DFT results

Crystal & Symmetry & Method & Result & measured \\
\hline
Nb4O5I10 & P2, no. 3 & HSE06+D3 & V/N 29.1 Å³/atom & - \\
LuFe8Co4 & I4/mmm, no. 139 & DFT (PBE) & maximum atomic magnetic moment μ_max 2.55 μB; saturation magnetization 1.83 T; spin polarization ratio at the Fermi energy (absolute value) 61 %; energy advantage of parallel spin alignment over the best alternative arrangement 104 meV per magnetic atom & - \\
Li2FeO2 & R-3m, no. 166 & DFT (r2SCAN) & V/N 10.8 Å³/atom & - \\
Hf2N2Se & P-3m1, no. 164 & DFT (PBE) & E_form -1.60 eV atom⁻¹ & - \\
K2NiF4-type Rb2MgF4 & I4/mmm & DD-r2SCANH with spin-orbit coupling & smallest vertical gap relative to the band gap E_g, both from DD-r2SCANH 0.10 eV & - \\
Hg3Cr2O6 & R-3, no. 148 & a learned potential, which relaxed it where DFT didn't & MLIP-relaxed volume 15.33 Å³/atom; formation energy (MLIP relaxation, no DFT) -1.215 eV atom⁻¹; distance to the convex hull for the structure optimised solely with a machine-learnt potential 95 meV/atom & - \\
Eu3Ga4Si2 & P-62m, no. 189 & DFT (r2SCAN) & V/N 22.7 Å³/atom & - \\
CsNdZnO3 & P6_3/mmc, no. 194 & DFT (r2SCAN) & V/N 18.9 Å³/atom & - \\
EuIr2Ge2 & I4/mmm, no. 139 & DFT (r2SCAN) & V/N 18.4 Å³/atom & - \\
Ta3Ni3OsB & Cmcm, no. 63 & DFT (PBE) & V/N 13.2 Å³/atom & - \\
Sr7Ti2O11 & C2/m, no. 12 & DFT (r2SCAN) & E_form -3.20 eV atom⁻¹ & - \\
Mn3Ni2Sb2 & P-4m2, no. 115 & DFT (r2SCAN) & E_form -0.23 eV atom⁻¹ & - \\
AsF & P2_1/m, no. 11 & r2SCAN+rVV10 & elastic shear modulus 16 GPa; modulus of elasticity in tension 40 GPa & - \\
La2AlMoO6 & P2_1/c, no. 14 & DFT (r2SCAN) & E_form -3.18 eV atom⁻¹ & - \\
cobalt ludwigite (Co3O2(BO3)) & - & r2SCAN+rVV10 & maximum atomic magnetic moment μ_max 2.50 μB; saturation magnetization 0.43 T; energy advantage of parallel spin alignment over the best alternative arrangement -28 meV per magnetic atom & ordered moment 3.8 μB (for Co, the largest of four cobalt sites, at a low temperature, by neutron diffraction) \\
Li4Sb2S5 & C2/m & DFT (r2SCAN) & E_form -0.94 eV atom⁻¹ & - \\